Calculated properties

Ir-Co compound Ir4Co5, (110) film, t_film ≈ 11 Å, surface ∥ parent {100}_cubic, outermost Co → Ni | PBEsol | electron work function 5.25 eV
La-Pt-Cu compound La2PtCu3 in Fmmm, #69 | r2SCAN | lattice parameter a 7.778 Å | b lattice parameter 8.702 Å | unit-cell edge length c 14.94 Å
bismuth selenoiodide (BiSeI) in P21/m, #11 | rVV10 (remark: without LO-TO splitting) | top zone-centre optical mode 164 1/cm [observed: BiSeI (Pnma): highest zone-centre phonon = 181 cm⁻¹ (film, Raman)]
hafnium platinum selenide (Hf3Pt2Se10) in C2/m, #12, sheet, number of layers: 2 | r²SCAN+D3(BJ)+SOC | EA 4.71 eV
calcium sulfide (Ca6S5) in C2/m, #12, (010) face, 11.9-Å-thick slab | PET-MAD-S 1.6+D3(BJ) (machine-learned potential) | specific surface energy 1.19 J/m^2
GaAl7N8 in Amm2, neutral N vacancy (site 1 of 6), 48-atom cell | r2SCAN | total spin moment per cell 1 Bohr magnetons | maximum local spin moment 0.091 Bohr magnetons
Hf4AlP in I422 | MACE-MPA-0 (machine-learned potential) | Hill-averaged shear modulus GH 73.50 GPa | VRH Young's modulus 189.2 GPa | elastic modulus C11 244.7 GPa | elastic modulus C12 126.3 GPa | elastic modulus C13 98.58 GPa | elastic modulus C33 205.8 GPa
TlMnSbI6 in P312 | SevenNet-0 (machine-learned potential) | ΔHf -0.62 eV/atom
Ti-Ta-W compound TiTaW2 in P4mm, #99, W_{Ti}^× defect, 32-atom supercell, elemental reference states | HSE06 (remark: doubtful: it includes the strain energy of another functional's geometry) | formation energy E_f -0.67 eV
lutetium copper oxide (LuCuO3) in Pnma, #62 | PBEsol | ΔHf -2.06 eV/atom
Ti3C2N in Immm, (010) surface, 6.4 Å film | LDA | average DOS within approximately ±0.2 eV of the Fermi level 0.276 states/eV per atom
Rh-Ni-Al compound RhNi3Al4 in P4/mmm, #123, Co_{Ni} defect (site 1 of 2), site fraction 1/12 | optB88-vdW | average DOS within approximately ±0.4 eV of the Fermi level 0.475 states/eV per atom